Task: estimate the PBE result for L12 MnZn3 (remark: not the ground state).
Answer: density of states within about 0.2 eV of the Fermi energy 0.584 states/eV per atom, Fermi-surface average of v_F 4.879 10⁵ m/s, spin polarization P close to the Fermi level -30.04 %, G_H 46.76 GPa, VRH-averaged elastic modulus E 118.3 GPa and elastic tensor component C11 120.0 GPa

Task: estimate the PBEsol result for ordered Hf0.5Zr0.5N [P4/mmm, no. 123] (-3% biaxial strain in the (001) plane, other dimensions held).
Answer: density of states within about 0.2 eV of the Fermi energy 0.287 states/eV per atom, Fermi-surface average of v_F 10.53 10⁵ m/s, energy difference ΔE with respect to the unstrained lattice 52.80 meV atom⁻¹ and avg. in-plane stress (+ = tension) -26.19 GPa

Task: estimate the PBE result for SnTe (tin monotelluride) [Fm-3m, no. 225] (on the lattice of GeTe) (remark: doubtful).
Answer: density of states within about 0.2 eV of the Fermi energy 0.074 states/eV per atom

Q: What does PBE give for a sheet of TaMoSe4 (tantalum molybdenum selenide)?
A: The density of states within about 0.2 eV of the Fermi energy is 0.564 states/eV per atom.

Task: estimate the r2SCAN result for TaMo [R-3m] (+4.5% biaxial strain in the (0001) plane, other dimensions held).
Answer: density of states within about 0.2 eV of the Fermi energy 0.884 states/eV per atom, energy difference ΔE with respect to the unstrained lattice 95.00 meV atom⁻¹ and avg. in-plane stress (+ = tension) 18.87 GPa

Task: estimate the PBE+U result for YFeO3 [Pm-3m] (on the lattice of YAlO3).
Answer: density of states within about 0.2 eV of the Fermi energy 0.275 states/eV per atom, spin polarization P close to the Fermi level -39.38 % and maximum spin magnetic moment on a single atom 3.322 μB

Task: estimate the LDA result for ordered TiGa0.5Al0.5 [Cmmm, no. 65] (-1.5% biaxial strain in the (100) plane).
Answer: density of states within about 0.2 eV of the Fermi energy 0.846 states/eV per atom and Fermi-surface average of v_F 3.193 10⁵ m/s

Task: estimate the rev-vdW-DF2 result for NbSnC2 (niobium tin carbide) [P-3m1, no. 164].
Answer: density of states within about 0.2 eV of the Fermi energy 0.213 states/eV per atom

Task: estimate the PBEsol result for Ni2CuSn intermetallic [F-43m, no. 216] (at 6 GPa).
Answer: density of states within about 0.2 eV of the Fermi energy 0.539 states/eV per atom and Fermi-surface average of v_F 6.270 10⁵ m/s

Task: estimate the WC result for L11 NiCu (remark: doubtful).
Answer: density of states within about 0.2 eV of the Fermi energy 0.841 states/eV per atom and spin polarization P close to the Fermi level -27.84 %

Task: estimate the LDA result for α-magnesium metal.
Answer: density of states within about 0.2 eV of the Fermi energy 0.411 states/eV per atom

Q: What does r2SCAN give for ordered Hf0.8Zr0.2N [R-3m, no. 166]?
A: The density of states within about 0.2 eV of the Fermi energy is 0.319 states/eV per atom.

Q: What does LDA give for ZrTiNbN3 (zirconium titanium niobium nitride) [Imm2, no. 44] (-0.75% uniaxial strain along [100])?
A: The density of states within about 0.2 eV of the Fermi energy is 0.406 states/eV per atom.

Q: What does LDA give for Cu6ZnBi intermetallic [Pmm2, no. 25] (-1% biaxial strain in the (010) plane)?
A: The density of states within about 0.2 eV of the Fermi energy is 0.288 states/eV per atom.

Task: estimate the r2SCAN result for Ba2HfRuO6 (barium hafnium ruthenium oxide) [Fm-3m, no. 225] (+1.5% uniaxial strain along [001]).
Answer: density of states within about 0.2 eV of the Fermi energy 0.289 states/eV per atom, spin polarization P close to the Fermi level -100 %, maximum spin magnetic moment on a single atom 1.431 μB, energy difference ΔE with respect to the unstrained lattice 2.626 meV atom⁻¹ and σ_uniaxial (tensile > 0) 4.125 GPa

Q: What does r2SCAN give for PbSi5 (lead silicide) [P3m1, no. 156]?
A: The density of states within about 0.2 eV of the Fermi energy is 0.099 states/eV per atom.

Q: What does LAK give for IrCuAl3 [P3m1]?
A: The density of states within about 0.2 eV of the Fermi energy is 0.188 states/eV per atom.

Q: What does PBE give for a sheet of Mn1 S1 Se1?
A: The density of states within about 0.2 eV of the Fermi energy is 0.335 states/eV per atom, the spin polarization P close to the Fermi level is -34.52 % and the maximum spin magnetic moment on a single atom is 2.857 μB.

Task: estimate the LDA result for a sheet of Hf1 N1 P1 Pb1 (+3% biaxial strain in its plane).
Answer: density of states within about 0.2 eV of the Fermi energy 0.184 states/eV per atom

Q: What does revPBE give for PbTiS3 (lead titanium sulfide) [Pm-3m, no. 221] (at 1.5 GPa)?
A: The density of states within about 0.2 eV of the Fermi energy is 0.322 states/eV per atom.

Task: estimate the LDA result for C1 N2 Zr3 [Immm, no. 71] (+1% uniaxial strain along [001]).
Answer: density of states within about 0.2 eV of the Fermi energy 0.287 states/eV per atom

Task: estimate the r2SCAN result for Co3NiSi4 [R3].
Answer: density of states within about 0.2 eV of the Fermi energy 0.368 states/eV per atom

Q: What does WC give for C3 Ge2 Nb1 Si4 [P3m1, no. 156] (at 12 GPa)?
A: The density of states within about 0.2 eV of the Fermi energy is 0.344 states/eV per atom.

Q: What does PBEsol give for Ag4 Ca1 P1 Sb1 [R3m, no. 160] (on the lattice of SrAg4PSb)?
A: The density of states within about 0.2 eV of the Fermi energy is 0.165 states/eV per atom.

Experiment gives Te (A8, P3121) a shear modulus of 16.7 GPa. Experiment gives Te (P3121) a longitudinal speed of sound of 2610 m/s. Experiment gives Te (P3221) a transverse speed of sound of 1.41 km/s (polycrystal, 98% dense, ultrasonic pulse-echo). Experiment gives Te (hexagonal, P3121) a Young's modulus of 40 GPa and a Poisson's ratio of 0.33.
Task: estimate the LDA result for Te [C2/m].
Answer: density of states within about 0.2 eV of the Fermi energy 0.518 states/eV per atom, G_H 10.66 GPa, VRH-averaged elastic modulus E 30.21 GPa, Poisson's ratio (Hill) 0.417, polycrystalline longitudinal elastic wave velocity v_l 3.334 km s⁻¹ and polycrystalline transverse sound velocity 1.257 km s⁻¹

Q: What does TPSS give for Sr3Zr3Sn2C2 (strontium zirconium tin carbide) [P-4m2, no. 115]?
A: The density of states within about 0.2 eV of the Fermi energy is 0.554 states/eV per atom.

Task: estimate the PBE+SOC result for P1 Pd1 Te1 [Cm, no. 8] (+2% uniaxial strain along [100]) (remark: doubtful: the run may have ended in a false, metastable or unconverged electronic or spin state).
Answer: density of states within about 0.2 eV of the Fermi energy 1.120 states/eV per atom and Fermi-surface average of v_F 2.369 10⁵ m/s

Q: What does LDA give for TaCu intermetallic [P-6m2, no. 187]?
A: The density of states within about 0.2 eV of the Fermi energy is 0.625 states/eV per atom and the Fermi-surface average of v_F is 5.097 10⁵ m/s.

Q: What does PBEsol give for CrNbO4 (chromium niobate) [Cmmm, no. 65]?
A: The density of states within about 0.2 eV of the Fermi energy is 0.194 states/eV per atom, the spin polarization P close to the Fermi level is 83.42 % and the maximum spin magnetic moment on a single atom is 2.677 μB.

Task: estimate the GFN1-xTB (tight binding) result for AuC6 (gold carbide) [P6/mmm, no. 191] (remark: doubtful: it relaxed to a cell whose proportions differ from the given one's by over 8%).
Answer: density of states within about 0.2 eV of the Fermi energy 0.270 states/eV per atom, elastic tensor component C11 612.4 GPa, elastic tensor component C12 179.9 GPa, elastic tensor component C13 5.49 GPa, elastic tensor component C33 14.17 GPa and elastic tensor component C44 0.06 GPa

Task: estimate the PBEsol result for bcc titanium.
Answer: density of states within about 0.2 eV of the Fermi energy 2.133 states/eV per atom, Fermi-surface average of v_F 3.119 10⁵ m/s, elastic tensor component C11 103.4 GPa, elastic tensor component C12 120.1 GPa and elastic tensor component C44 38.83 GPa

Task: estimate the RPBE result for B2 ruthenium aluminide [Pm-3m, no. 221].
Answer: density of states within about 0.2 eV of the Fermi energy 0.827 states/eV per atom and Fermi-surface average of v_F 5.343 10⁵ m/s